Calculated properties

1. Al2BP3 (I-4m2, no. 119), (100) surface, d_slab = 7.2 Å: PBE+D3 theoretical bandgap 0.29 eV
2. B20 manganese silicide (P2_13, no. 198), (001) surface, d_slab = 8.9 Å: WC theoretical bandgap 0.00 eV; vs lab value: bulk MnSi (P213): band gap = 0 eV (a metal, no gap)
3. ScLa3 (Imm2, no. 44), (100) surface, d_slab = 3.6 Å: r2SCAN+D3(BJ)-ATM theoretical bandgap 0.00 eV
4. gamma''-Ni3Nb, (100) surface, d_slab = 7.2 Å: vdW-DF-C09 theoretical bandgap 0.00 eV
5. Ga5InSe4S2 (Cm, no. 8): PBE+D3(BJ) theoretical bandgap 0.90 eV
6. zinc silicon nitride (P3m1, no. 156), (11-20) surface, d_slab = 6.1 Å: PBEsol+D3(BJ) theoretical bandgap 1.34 eV
7. elemental silicon-III, (001) surface, H-terminated 13.3 Å slab: DFT-PBE (remark: doubtful: the gap is so narrow that the bands may be crossed or inverted) theoretical bandgap 0.06 eV; vs lab value: bulk Si (Ia-3): band gap = 0.03 eV (far-infrared transmission)
8. corundum-type In2O3 (R-3c): DFT (LDA) theoretical bandgap 0.79 eV; vs lab value: optical gap = 3.7 eV (corundum (α))